First-principles data

formula, space group, case, method, volume [Å³/atom], measured
NbS, P-6m2, +2% (10-10) biaxial strain, N12-SX, 15, unstrained NbS (P-6m2): volume = 15.55 Å³/atom (diffraction)
Co2TiSi2, I4/mmm, -, DFT (PBEsol), 12, -
WSSe, P-6m2, -, SevenNet-0+D3(BJ) (machine-learned potential), 19, -
CaSnTeO6, P312, -, TPSS, 14, -
PdAgO2, P2/m, -, optPBE-vdW, 14, -
Rh3Sn, I4/mmm, -, SevenNet-l3i5 (machine-learned potential), 16, -
Ru2AlGa, P4/mmm, -, DFT (LDA), 13, -
SrFe2P2, I4/mmm, -, DFT (PBEsol), 16, -